| Compound | Space group | Case | Method | Remark | Result | experimental value |
|---|---|---|---|---|---|---|
| ordered AlP0.4As0.4Sb0.2 | R3m, No. 160 | at a pressure of 3 GPa | GFN1-xTB (tight binding) | without LO-TO splitting | highest-frequency Γ mode without LO–TO splitting 486 1/cm | - |
| ordered Hg0.2Zn0.8S0.8Se0.2 | Imm2, No. 44 | - | optB86b-vdW+U | - | calculated E_gap 1.19 eV | - |
| ordered Ta0.8Nb0.2 | R-3m, No. 166 | - | HSE06 | - | bulk modulus B 200 GPa | - |
| Rh2O3(II)-type In2O3 | - | - | r2SCAN+D4 | - | calculated E_gap 1.63 eV | In2O3 (Ia-3): optical gap = 3.75 eV (undoped) |
| HfAuGa | F-43m, No. 216 | - | PBEsol | - | hole effective mass m_h* harmonically averaged over directions 0.713 m₀; isotropic shear modulus μ (Hill approximation) 55.65 GPa; E_Hill 147.0 GPa; C11 186.4 GPa; C12 111.6 GPa | - |
| ordered Rb0.8K0.2H | R-3m, No. 166 | -3% equibiaxial strain in (0001), other strain components zero | r2SCAN | without LO-TO splitting | highest-frequency Γ mode without LO–TO splitting 803 1/cm | - |
| CsInO2 | R-3m, No. 166 | - | PET-OMAD-S (machine-learned potential) | - | isotropic shear modulus μ (Hill approximation) 44.16 GPa; E_Hill 114.0 GPa; C11 174.3 GPa; C12 70.04 GPa; C13 42.46 GPa; C33 160.9 GPa | - |
| 4H-ZnS | P63mc | -1.2% uniaxial strain along [11-20] | HSE06 | - | calculated E_gap 3.40 eV | unstrained ZnS (4H, P63mc): band gap = 3.85 eV |
| Ca2CuO3 | Immm, No. 71 | in the unit cell of Sr2CuO3 | LDA | - | calculated E_gap 0.00 eV | unstrained Ca2CuO3 (Immm): band gap = 1.7 eV (electron spectroscopy) |
| Si3Ni2 | I4/mmm, No. 139 | - | r2SCAN | - | density 5.608 g/cm3; average nearest-neighbour interatomic distance 2.232 Å; unit-cell parameter a 3.232 Å; c lattice constant 11.43 Å; mean first-shell distance at the Si site 2.595 Å | - |
| beta-HgS | - | - | AM05 | - | atomic volume 25.8 Å3/atom | volume = 25.05 Å³/atom (diffraction) |
| Nb2VMo | Fm-3m, No. 225 | - | PBEsol | - | lowest zone-center optical phonon frequency (negative if imaginary) 212.0 1/cm | - |
| O | Cmcm, No. 63 | - | HSE06+D3 | - | atomic volume 12.4 Å3/atom | - |
| ordered Ta0.5Nb0.5W2 | Cmm2, No. 35 | - | MACE-MPA-0 (machine-learned potential) | - | formation enthalpy -0.03 eV/atom | - |
| WO2 | R3m | - | r2SCAN+D3(BJ) | without LO-TO splitting | highest-frequency Γ mode without LO–TO splitting 739 1/cm | - |
| W2C | R-3m | - | PBEsol | - | room-temperature resistivity 11.9 uOhm cm | W2C (hexagonal): resistivity = 81 μΩ cm |
| Ti2Hf2CN3 | Imm2, No. 44 | in the unit cell of Ti2Nb2CN3 | HSE12+SOC | - | average DOS within approximately ±0.2 eV of the Fermi level 0.227 states/eV per atom | - |
| BaV2PdO8 | P-3, No. 147 | under biaxial strain of +2% in the (11-20) plane | r2SCAN | - | low-frequency dielectric constant 12.5 | - |
| ordered Cd0.2Zn0.8Se0.8Te0.2 | R3m, No. 160 | - | SOGGA | - | formation enthalpy -0.51 eV/atom | - |
| AuAsS | Pnma | - | HSE06 | - | atomic volume 22.8 Å3/atom | - |
| RbNaMgO2 | C2/c | +3% biaxial strain in the (001) plane | r2SCAN+D3(BJ) | - | calculated direct gap E_g,dir 3.321 eV | - |
| CoPt3 | Pm-3m | -3% biaxial strain in the (001) plane | PBEsol | - | atomic volume 13.7 Å3/atom | unstrained CoPt3 (Pm-3m): volume = 14.06 Å³/atom (diffraction) |
| NaLiCdTiO4 | I-4, No. 82 | - | HSE06 | - | calculated E_gap 4.45 eV | - |
| Na2HgTe2 | I4/mmm, No. 139 | - | PBEsol+D3(BJ) | - | formation enthalpy -0.46 eV/atom | - |
| ordered In0.75Ga0.25Se0.5S0.5 | R3m, No. 160 | under biaxial strain of +2% in the (0001) plane | r2SCAN+D3(BJ)-ATM | - | atomic volume 27.5 Å3/atom | - |
| Sr2AsCl | R-3m | - | PBEsol | doubtful | low-frequency dielectric constant 14.7 | - |
| Sc2SbBi | P63/mmc, No. 194 | under biaxial strain of +0.5% in the (0001) plane | HSE06 | - | atomic volume 26.5 Å3/atom | - |
| AlBN2 | Pm, No. 6 | under biaxial strain of +1.5% in the (100) plane | r2SCAN+rVV10 | - | unit-cell parameter a 3.124 Å; lattice constant b 2.824 Å; c lattice constant 4.490 Å; density 2.840 g/cm3; average nearest-neighbour interatomic distance 1.534 Å; minimum first-shell distance around N 1.367 Å | - |
| Ni2SnSb | P-6m2 | - | r2SCAN | - | room-temperature resistivity 7.8 uOhm cm | - |
| CeSnO4 | P4/mmm, No. 123 | under biaxial strain of -3% in the (001) plane | r2SCAN | - | ΔE vs. the undeformed cell 33.37 meV per atom; mean in-plane normal stress in the tension-positive convention -15.20 GPa | - |
| TiAuIn2 | P4/mmm, No. 123 | - | r2SCAN | - | basal-plane resistivity scaling figure of merit (ρ_0λ) 17.55 10⁻¹⁶ Ω m²; ρλ figure of merit for c-axis transport 12.86 10⁻¹⁶ Ω m² | - |
| Ni2Cu2Sn | I4mm, No. 107 | - | PBEsol | without LO-TO splitting | highest-frequency Γ mode without LO–TO splitting 234 1/cm | - |